At the GW (G0W0@PBE) level, rock-salt yttrium mononitride (uniaxial strain ∥ [110]: +0.8%) shows a calculated band gap Eg of 0.5 eV. Experimentally, unstrained YN (Fm-3m) has a band gap of 1.5 eV.
At the PET-OMat-S (machine-learned potential) level, W3TaGeSi7 [Cm] shows a lowest zone-centre optic mode frequency (negative when imaginary) of 97.67 cm⁻¹.
According to PBE, RbBr2Cl [#123] has a calculated band gap Eg of 1.6 eV.
According to PET-OMat-S (machine-learned potential), BaPb7Zn4S12 [#6] has a cell volume per atom of 25 Å³/atom.
At the PBEsol level, Ti8Si5Ge3 [Pm] (+1% uniaxial strain along [010]) shows a cell volume per atom of 15 Å³/atom.
According to SevenNet-l3i5 (machine-learned potential), Ge3SiO8 [#9] has a cell volume per atom of 9 Å³/atom.
At the PBEsol level, Li2ClI [#166] shows a cell volume per atom of 22 Å³/atom.
At the PBEsol level, CoCu [#187] shows a formation enthalpy of 0.2 eV per atom.
At the PET-OMat-S (machine-learned potential) level, LaIn6 [#125] (uniaxial strain ∥ [100]: +3%) shows an E_strained − E_unstrained of 3.937 meV atom⁻¹ and an axial stress under uniaxial loading (tensile positive) of 1.450 GPa.
At the r²SCAN level, InNbCS [#160] shows a ρ_calc of 5.718 g/cm^3, a nearest-neighbor distance averaged over all atoms of 2.370 Å, a lattice parameter along the a axis of 3.323 Å, a cell parameter along the c axis of 22.95 Å and a mean distance between the indium site and the 3 closest atoms of 2.634 Å.
At the r²SCAN level, LaScHf2O7 [#71] (C2-ordered, unlike-pair fraction 67%) (remark: doubtful: the cells may differ in a second way, such as a distortion that only some of them made, so their differences needn't come from the stated change) shows a hole eff. mass (directional harmonic avg.) of 1.329 mₑ.
At the PET-MAD-S 1.6 (machine-learned potential) level, TaNbMo2 [P2/m] shows a cell volume per atom of 17 Å³/atom.
At the PBE level, NbWTe4 [#187] (uniaxial strain ∥ [1-100]: -1%) shows an average DOS within approximately ±0.2 eV of the Fermi level of 0.554 states/eV per atom.
According to r²SCAN, WC-type tantalum monocarbide has an average DOS within approximately ±0.2 eV of the Fermi level of 0.789 states/eV per atom, a mean magnitude of the group velocity on the Fermi surface of 3.789 10⁵ m/s and an E − E_rocksalt of 438.8 meV atom⁻¹.
At the MACE-MPA-0 (machine-learned potential) level, WN [P63/mmc] (remark: without LO-TO splitting) shows a top zone-centre optical mode of 597 cm⁻¹.
At the PBE level, lutetium scandate [#156] (remark: doubtful: it includes the strain energy of another functional's geometry) shows a formation enthalpy of -3.5 eV per atom.
At the PBE level, CdZnMo2O8 [#3] ((100)-plane biaxial strain: -0.8%) shows a me* of 1.51 mₑ.
At the PBE0@PBE level, NaLiTa2O6 [R3] (+3% uniaxial strain along [1-100]) (remark: doubtful: the k-points may have missed a band edge, or a crossing of bands) shows a calculated band gap Eg of 5.8 eV.
At the MACE-MPA-0 (machine-learned potential) level, K2MgPbO4 [#216] shows a cell volume per atom of 24 Å³/atom.
At the PET-OMat-S (machine-learned potential) level, LiAlSn2P4 [#82] (pressure: 3 GPa) shows a cell volume per atom of 22 Å³/atom.
At the PET-OMat-S (machine-learned potential) level, TiFe [#221] shows a cell volume per atom of 13 Å³/atom. Measurements on it find a volume of 13.18 Å³/atom (diffraction).
At the rigid-ion Morse (force field) level, BaCaTi2O6 [#44] ((100)-plane biaxial strain: +2%) (remark: doubtful) shows a cell volume per atom of 13 Å³/atom.
At the PBE0@PBE level, tetragonal silver tetraiodomercurate(II) shows a calculated band gap Eg of 2.9 eV. In experiments on Ag2HgI4 (I-4), the band gap is 2.45 eV (nanostructure, diffuse reflectance).
At the PBE level, LiAgB2Si2 [#164] (pressure: 6 GPa) shows a volume change of -6.930 %.